Calculated properties

* GdLuO3 (space group Pnma), (121) surface: r2SCAN meta-GGA ionization potential (IP) 5.89 eV
* Rh4GeAs3 (space group Pm), interstitial H: r2SCAN meta-GGA (remark: in a cell of 16 atoms) binding energy for single-H insertion -1.03 eV, ΔV on adding one H atom 4.1 Å3
* Sr₂Nb₂O₇ (space group #227): r2SCAN meta-GGA magnetic moment per atom 0.00 μB/atom
* Ru2Ga2Al (space group I4/mmm), (001) surface, slab: large: r2SCAN meta-GGA adsorption energy of CO calculated with the r²SCAN functional -0.39 eV
* La3AsSe3 (space group R3c), (10-14) surface: r2SCAN meta-GGA E_surf 0.80 J/m2
* CsPt4Ge3 (space group P4/mmm): r2SCAN+rVV10 average volume per atom 21.4 Å3/atom
* GdAlO₃ perovskite: HSE06 hybrid DFT theoretical lowest direct bandgap 6.83 eV [experiment: optical gap 7.08 eV (host exciton energy)]
* Nb₃Te₂Br₄ (space group #2): r2SCAN+D4 density 5.82 g/cm3, energy above the convex hull of competing phases 141 meV/atom